| compound | space group | system | observed | method | remark | result |
|---|---|---|---|---|---|---|
| TaMoCuAl5 intermetallic | P4/mmm | -1% biaxial strain in the (001) plane | - | DFT (r2SCAN) | - | out-of-plane strain normal to (001) 0.484 % |
| KBiHf2O6 (potassium bismuth hafnium oxide) | Amm2 | - | - | DFT (PBEsol) | - | formation energy per atom -2.7 eV atom⁻¹ |
| ordered Ga0.5Al0.5P0.5Sb0.5 | Pmm2 | -1% biaxial strain in the (010) plane | - | PBE0 | doubtful: the step to a band edge, which was taken from another method's bands, may not hold here | computed bandgap energy 1.7 eV |
| ordered Cd0.5Zn0.5Al2O4 | F-43m | +4.5% uniaxial strain along [110] | - | PBE0@PBE | - | computed minimum vertical band gap 5.229 eV |
| Ge1 Hf1 Sb4 Sn2 | Cm | - | - | DFT (PBE) | - | first-shell ⟨d⟩ at the Sb site 2.823 angstrom |
| wurtzite InAs | P63mc | - | InAs (wurtzite, P63mc): band gap = 0.44 eV (nanostructure, 300 K, polarized photocurrent spectroscopy) | PBE0 | - | computed bandgap energy 0.8 eV |
| sodium nitride | P6_3/mmc | - | - | HSE03 | - | computed bandgap energy 0.0 eV |
| rock-salt calcium sulfide | Fm-3m | -1% uniaxial strain along [001] | - | DFT (PBE) | - | softest optical mode frequency at q = 0 (negative if unstable) 211.6 cm^-1; relative permittivity εr (electronic contribution, averaged over directions) 5.005; n_avg (long-wavelength limit, mean over directions) 2.237; ne − no 0.004 |
| HfTaC2 (hafnium tantalum carbide) | R-3m | - | Ta0.5Hf0.5C (alloy, rock salt, Fm-3m): density = 13.6 g/cm³ (X-ray diffraction) | DFT (PBEsol) | - | unit-cell edge length a 3.190 angstrom; lattice constant c 15.68 angstrom; mass per unit volume 13.82 g/cc; nearest-neighbor distance averaged over all atoms 2.244 angstrom |
| Ge2 Sc2 Se5 | P-3m1 | - | - | rVV10 | without LO-TO splitting | highest phonon wavenumber at q = 0 (without LO–TO splitting) 264 cm^-1 |
| Na3AsSe3 | P213 | -1.2% biaxial strain in the (001) plane | - | HSE03 | doubtful: the k-points may have missed a band edge, or a crossing of bands | computed bandgap energy 2.7 eV |
| VPbS2 | P63/mmc | -3% biaxial strain in the (11-20) plane | - | DFT (r2SCAN) | doubtful | average DOS within approximately ±0.2 eV of the Fermi level 0.293 states/eV per atom |
| VSi | Amm2 | -1% uniaxial strain along [001] | - | DFT (r2SCAN) | - | average DOS within approximately ±0.2 eV of the Fermi level 0.508 states/eV per atom; average Fermi velocity 4.676 10⁵ m/s |
| CoPt2Fe intermetallic | P4/mmm | - | - | PET-OMat-S (machine-learned potential) | - | volume 14 Å³ per atom |
| Ag6InSn | P4/mmm | -1.5% biaxial strain in the (001) plane | - | DFT (LDA) | - | average DOS within approximately ±0.2 eV of the Fermi level 0.303 states/eV per atom |
| ordered Zr0.75Ti0.25N | Imma | - | - | DFT (LDA) | doubtful: it includes the strain energy of another functional's geometry | ΔE relative to the P4/mmm configuration -0.318 meV atom⁻¹ |